DFT results

## rhombohedral Fe₃Y (R3̄m, #166), uniaxial strain ∥ [0001]: +1.5%
PBEsol results
density of states within about 0.4 eV of the Fermi energy: 1.041 states/eV per atom
spin polarization near the Fermi level: -11.47 %
largest local magnetic moment (spin contribution): 1.987 μB
E(ε) − E(0): 2.073 meV atom⁻¹
uniaxial stress (tension positive): 2.811 GPa
experiment: unstrained Fe3Y (R-3m): ordered moment = 1.77 μB (polycrystal, for Fe, 2 K, mean over Fe sites)

## trigonal MoTiC (P31m, #157)
PBEsol results
density: 7.021 g/cm3
mean NN distance: 2.094 Å
a: 5.177 Å
lattice parameter c: 4.763 Å
⟨d⟩ from the Ti site to its 3 NNs: 2.096 Å